Calculated properties

Formula & Symmetry & Case & Functional & Result & lab value \\
\hline
cesium silver indium chloride double perovskite & Fm$\bar{3}$m & - & PET-OMat-S+D3(BJ) (machine-learned potential) & cell volume per atom 29.0 Å³/atom & volume 28.68 Å³/atom (213 K, diffraction) \\
chalcopyrite LiInTe$_2$ & - & (110) surface plane, film 9.2 angstroms in thickness & LDA & ionization energy 5.80 eV & - \\